Calculated properties

vdW-DF-cx gives CrLi2O4Rb (I-42m, No. 121) (nonmagnetic calculation) a D(E) averaged from about 0.4 eV below to about 0.4 eV above E_F of 0.659 states/eV per atom.
PET-OMat-S (machine-learned potential) predicts that CoNi5Pt6 (Cmmm, No. 65) has a lowest Γ-point phonon frequency excluding acoustic modes (imaginary reported as negative) of 77.06 cm^-1.
optB88-vdW gives MgNi2O3 (Cmmm) a magnetization M of 0.1 μB per atom.
r2SCAN gives V3Pd2Pt (P4/mmm) (+2.4% uniaxial strain along [110], other dimensions held) a D(E) averaged from about 0.2 eV below to about 0.2 eV above E_F of 0.842 states/eV per atom, an E(ε) − E(0) of 7.829 meV per atom and a uniaxial normal stress (compression negative) of 7.249 GPa.
PBEsol predicts that Ta10Si6C (P-31m) has a mean atomic volume of 15 Å3/atom.
B1WC gives Br2Cl2LiTl (Cm, No. 8) a theoretical lowest direct band-gap energy E_dir of 2.650 eV.
MS0 gives RbAuF4 (rubidium tetrafluoroaurate) (P4/mmm, No. 123) (at 2.5 GPa) a mean atomic volume of 18 Å3/atom. Experimentally, RbAuF4 (I4/mcm) at ambient pressure has a volume of 18.86 Å³/atom (diffraction).
mBEEF predicts that ReS2Se2Sn (C2/m, No. 12) (remark: doubtful: it includes the strain energy of another functional's geometry) has a heat of formation of -0.1 eV atom⁻¹.